[PBEsol] ordered Zr0.5Ti0.5Si2 [F222, #22], applied [100]–[010] shear of +1.5%: calculated band gap = 0.00 eV
[r2SCAN] Al1 B2 In3 P6 [Cm, #8]: calculated band gap = 0.69 eV
[HSE06@PBE] yttrium niobate [P2/c, #13]: calculated band gap = 5.39 eV [expt.: YNbO4 (C2/c): band gap 4.1 eV]
[RPBE] yttrium aluminum nitride (YAlN2) [P3m1, #156]: calculated band gap = 2.06 eV
[PBEsol] ordered Sn0.75Ge0.25O2 [Cmmm, #65], +2% strain along [010], no Poisson relaxation: calculated band gap = 0.69 eV
[PW91] ordered Mg0.75Zn0.25O [Pmmm, #47], uniaxially strained by -1% along [100]: calculated band gap = 3.11 eV
[revTPSS] MgSnSeTe [P4/mmm], +1.5% uniaxial strain along [110]: calculated band gap = 0.00 eV
[PBE+D3] H2 K1 Na1 Te2 [Pm, #6], uniaxially strained by +3.6% along [010]: calculated band gap = 2.11 eV
[PBEsol] PdMnSb [I-4m2], on the lattice of CuMnSb: calculated band gap = 0.00 eV
[PBEsol] GeSb2SeTe3 [Imm2], at 3 GPa: calculated band gap = 0.00 eV
[HSE03] chromium nickel selenide (CrNiSe2) [P-3m1, #164], external pressure of 2.5 GPa: calculated band gap = 0.00 eV
[HSE06@PBE] Ge1 O6 Si2 [C222, #21], biaxially strained by -1% in the (010) plane: calculated band gap = 6.69 eV
[r2SCAN] gallium aluminum nitride (Ga2AlN3) [Immm, #71], uniaxially strained by +1% along [001]: calculated band gap = 1.88 eV [expt.: Ga2AlN3 (alloy, P63mc): band gap 4.09 eV (film, photoluminescence peak)]
[HSEsol] strontium tin zirconium oxide (Sr2SnZrO6) [P4/mmm, #123]: calculated band gap = 5.36 eV
[PBE+D3(BJ)] ordered Sr0.25Ca0.75Si2 [C222, #21]: calculated band gap = 0.00 eV
[LDA] ordered MnSb0.5As0.5 [P-6m2, #187]: calculated band gap = 0.00 eV
[SCAN] ordered Ga1.5In0.5O3 [R3, #146]: calculated band gap = 2.37 eV [expt.: Ga1.5In0.5O3 (alloy): band gap 4.55 eV (film)]
[LDA] face-centered cubic barium: calculated band gap = 0.00 eV [expt.: Ba (Im-3m): band gap 0 eV (a metal, no gap)]
[PBE0@PBE] wurtzite magnesium telluride, biaxially strained by +1.2% in the (0001) plane: calculated band gap = 3.81 eV [expt.: unstrained MgTe (β, wurtzite, P63mc): band gap 3.49 eV (direct)]
[LDA (VWN)] cubic Laves phase NaAu2: calculated band gap = 0.00 eV
[HSE06@PBE] indium monosulfide, sheet, uniaxially strained in-plane by +1.5%, normal to a shortest lattice vector: calculated band gap = 2.70 eV
[LDA] beta-gallium nitride: calculated band gap = 1.59 eV [expt.: band gap 3.3 eV (zincblende, 0 K)]
[r2SCAN+D3(BJ)] Bi2 Sb4 Te9 [P-3m1, #164], biaxially strained by -1.5% in the (0001) plane: calculated band gap = 0.48 eV
[GLLB-SC] silica [P6422, #181], biaxially strained by -0.8% in the (0001) plane: calculated band gap = 9.71 eV [expt.: unstrained SiO2 (quartz, P3121): band gap 9.0 eV (approximate)]